| Compound | Symmetry | System | Theory | Remark | Result | experiment |
|---|---|---|---|---|---|---|
| ScAlO3 | R3m | +2% uniaxial strain along [11-20], other dimensions held | GLLB-SC | - | computed smallest direct gap 7.260 eV | - |
| Si3C | P-4m2, #115 | +3.6% equibiaxial strain in (001), other strain components zero | DFT (r2SCAN) | - | mean distance to the nearest neighbour 2.116 Å; shortest distance from Si to its first shell of neighbours 2.053 Å; longest distance from Si to its first shell of neighbours 2.305 Å | - |
| HfTiS2Se2 | - | sheet, +1.6% uniaxial strain along a shortest lattice vector | DFT (r2SCAN) | - | ionization potential 5.85 eV | - |
| Re3Mn3In2C2 | P4mm | - | DFT (PBE) | not the ground state | net moment 0.70 μB per atom | - |
| Sn6NiPt4Mg4 | R3m, #160 | - | DFT (PBE) | - | volume 21.2 Å³ per atom | - |
| GeSi9 | Imm2 | +6.75% shear strain between [100] and [001] | DFT (PBE) | doubtful: the gap is so narrow that the bands may be crossed or inverted | computed smallest direct gap 0.609 eV | - |
| cobalt monoaluminide | C2/m, #12 | -1% biaxial strain parallel to (010) | PET-OMat-S (machine-learned potential) | - | volume 12.0 Å³ per atom | - |
| cobalt(II) chromite | Fd-3m, #227 | - | DFT (PBE) | doubtful: a missing or small moment may come from starting with too little spin, or none | computed band gap 0.00 eV | band gap = 2.5 eV (single crystal, 10 K, optical conductivity onset from reflectivity) |
| ordered K0.8Na0.2Cl | I4/m, #87 | pressure: 8 GPa | DFT (PBE) | without LO-TO splitting | top optical phonon 250 cm⁻¹ | - |
| ordered Hf0.5Zr0.5O2 | P-3m1, #164 | - | PBE+D3(BJ) | - | computed band gap 4.10 eV | - |
| AlIn2YO6 | R3, #146 | [0001] axis strained by +1.6%, remaining dimensions unchanged | HSE06@PBE | - | computed smallest direct gap 3.857 eV | - |
| GaFe2O4 | Imma, #74 | +2.4% equibiaxial strain in (001), other strain components zero | DFT (PBE) | - | net moment 0.05 μB per atom | unstrained GaFe2O4 (spinel, Fd-3m): saturation moment per atom = 0.667 μB (slowly cooled) |
| PdPtGe2 | Pmn21, #31 | uniaxial [100] strain of -1% | DFT (PBE) | - | volume 16.7 Å³ per atom | - |
| Zn2CrTi3C | Fd-3m, #227 | - | DFT (PBE) | - | energy of formation -0.25 eV per atom | - |
| Ga3ScO6 | P-3m1, #164 | - | DFT-LDA | - | computed band gap 2.09 eV | - |
| Zn2AsBr | P3m1 | +1.5% biaxial strain in the (11-20) plane | DFT-LDA | - | lattice constant a 4.087 Å; lattice constant c 6.764 Å; density 4.913 g/cm³; mean distance to the nearest neighbour 2.407 Å; shortest distance from Br to its first shell of neighbours 2.619 Å; longest distance from Br to its first shell of neighbours 3.023 Å | - |